Pb3Ti2SnO9 in P4/mmm, at 12 GPa by PBEsol -> computed minimum vertical band gap 1.651 eV
Al5 Ga2 in C2/m, no. 12 by LDA -> mean distance d_avg of the 10 nearest atoms from the Ga site 2.828 angstrom
demicheleite-(Cl) (BiSCl) in Pnma, -4.5% uniaxial strain along [010], other dimensions held by PBE+D3(BJ) -> hole eff. mass (directional harmonic avg.) 0.613 m₀, strain energy 12.85 meV/atom, longitudinal stress in uniaxial tension (+) or compression (−) -3.437 GPa
S3 Se3 Sn2 Ti1 in P3m1, no. 156 by PBE+D3(BJ) -> E_form -0.68 eV per atom
MgNiTi2O6 in R3, at 5 GPa by PET-OMat-S (machine-learned potential) -> cell volume per atom 10.2 Å³/atom
Al1 Cu1 Ir1 in C2/m, no. 12, pressure: 4 GPa by PBE -> computed energy band gap 0.00 eV
Cs2SnCl3I3 in R3m by PBE -> computed minimum vertical band gap 0.695 eV
Hf3SnO8 in P4/mmm by GW (G0W0@PBE) -> computed minimum vertical band gap 2.767 eV
B5 In1 N6 in P-62m, no. 189 by rev-vdW-DF2 -> cell volume per atom 10.0 Å³/atom
copper in Fm-3m, no. 225 by GFN1-xTB (tight binding) -> G_VRH 18.26 GPa, Hill-averaged Young's modulus 50.51 GPa, C11 86.94 GPa, C12 64.77 GPa, C44 25.51 GPa, ν (Hill average) 0.383 [expt.: shear modulus 46 GPa (fcc), Young's modulus 120 GPa (293 K, soft), C11 168 GPa (fcc, single crystal), C12 121.4 GPa (single crystal, 300 K), C44 75.4 GPa (at room temperature, by averaging published measurements, on single crystals), Poisson's ratio 0.34 (isotropic)]
Cd1 S1 Se1 Zn1 in Cm, no. 8, under biaxial strain of -1.5% in the (010) plane by PBE -> average electron effective mass 0.11 m₀
Si5GeN8 in Cc, +1% biaxial strain in the (001) plane by GLLB-SC -> computed energy band gap 6.30 eV
Ta1 W1 in I4₁/amd, no. 141 by PBE -> N(E) within ~0.4 eV of EF 0.743 states/eV per atom, energy relative to the Cmmm ordering 1.820 meV/atom
Hf1 S2 Se2 Ta1 in P3m1, no. 156 by WC -> computed energy band gap 0.00 eV
cobalt antimony sulfide in P2₁3, no. 198, uniaxially strained by -1% along [001] by LDA (remark: doubtful) -> hole eff. mass (directional harmonic avg.) 0.542 m₀
GeSiO4 in Cmmm by HSE06 -> computed energy band gap 4.95 eV
Ge3 N8 Si3 in Cc, no. 9 by r2SCAN -> shortest Si–X distance (X in the first shell) 1.714 angstrom, d_max from Si to its first coordination shell 1.764 angstrom
Ge5 Pb2 Si3 in R3m, no. 160 by PET-MAD-S 1.6 (machine-learned potential) -> C44 24.85 GPa
Nb1 O4 Ru1 in Cmmm, no. 65 by SCAN (remark: doubtful: it includes the strain energy of another functional's geometry) -> E_form -2.11 eV per atom
Br6 Cs2 Pb1 Sn1 in P4/mmm, no. 123, under biaxial strain of -2.4% in the (110) plane by PET-OMat-S (machine-learned potential) -> cell volume per atom 41.2 Å³/atom
As1 Li6 P1 in P-6m2, no. 187, under biaxial strain of +4.5% in the (10-10) plane by PBEsol -> average electron effective mass 0.31 m₀
hafnium silicate in F-43m, no. 216, -2.4% biaxial strain in (001), no Poisson relaxation by PBE -> average distance from each atom to its closest neighbor 1.658 angstrom, shortest Hf–X distance (X in the first shell) 1.905 angstrom, d_max from Hf to its first coordination shell 1.905 angstrom
Y3Sc2AlN6 in Cm by LDA (remark: doubtful: it includes the strain energy of another functional's geometry) -> E_form -2.02 eV per atom
scandium thiophosphate in I-4, no. 82 by optB88-vdW (remark: doubtful) -> hole eff. mass (directional harmonic avg.) 1.538 m₀